DFT results

crystal & space group & case & method & remark & result & experiment \\
\hline
AlB2-type HfB2 & P6/mmm & -1.5% uniaxial strain along [11-20] & HSE06 & - & atomic volume 9.8 Å³/atom & unstrained HfB2 (P6/mmm): volume = 9.90 Å³/atom (diffraction) \\
L11 PtCu & R-3m & at 6 GPa & LDA & - & atomic volume 12.8 Å³/atom & - \\
B3N2P & I-4m2 & at 5 GPa & PBEsol & without LO-TO splitting & highest Γ-point phonon frequency 1052 cm^-1 & - \\
B$_{3}$AlN$_{2}$As$_{2}$ & Cm, no. 8 & - & r²SCAN & - & atomic volume 11.0 Å³/atom & - \\
AlB2-type ScB$_{2}$ & - & - & PET-OMAD-S (machine-learned potential) & - & lowest optical phonon frequency at Γ (imaginary shown as negative) 414.0 cm^-1 & - \\
SrMgO$_{2}$ & P4/nmm, no. 129 & - & r2SCAN+rVV10 & - & formation enthalpy -2.93 eV per atom & - \\
BaMgAsBr & P4/nmm, no. 129 & - & PET-OMAD-S (machine-learned potential) & - & lowest optical phonon frequency at Γ (imaginary shown as negative) 44.84 cm^-1 & - \\
NiCu & P$\bar{6}$m2, no. 187 & - & PBEsol & - & ab-plane electron-phonon resistivity at room temperature 3.707 μΩ·cm; phonon resistivity ρ$_{ph}$ parallel to c at room temperature 4.863 μΩ·cm; electron-phonon coupling strength λ 0.123; electron mean free path at room temperature 18.29 nm & - \\
Sr$_{2}$IrPdN$_{2}$ & Pmmm, no. 47 & - & r2SCAN+rVV10 & - & DOS near E$_{F}$ (about ±0.2 eV) 0.344 states/eV per atom & - \\
Na$_{2}$HgCl$_{2}$Br$_{2}$ & C2, no. 5 & - & r²SCAN & - & formation enthalpy -1.40 eV per atom & - \\
MgZn$_{4}$S$_{3}$Te$_{2}$ & Imm2, no. 44 & +2% [100] uniaxial strain & PBEsol & doubtful & static dielectric constant 10.1 & - \\
Pd$_{2}$Zn$_{3}$ & R$\bar{3}$m, no. 166 & - & r²SCAN & - & atomic volume 14.0 Å³/atom & - \\
Cd$_{3}$Ga$_{3}$As$_{3}$SeS$_{2}$ & Cm, no. 8 & - & r²SCAN & - & average electron effective mass 0.06 m0 & - \\
La$_{4}$Cu$_{3}$Ge & Pmm2, no. 25 & - & HISS & - & DOS near E$_{F}$ (about ±0.2 eV) 0.842 states/eV per atom & - \\
MgTiIrAl & F$\bar{4}$3m, no. 216 & - & PET-OMAD-S (machine-learned potential) & without LO-TO splitting & highest Γ-point phonon frequency 360 cm^-1 & - \\
SrPd$_{2}$Al$_{3}$ & P6/mmm, no. 191 & - & HSE06 & - & calculated VBM–CBM gap 0.00 eV & - \\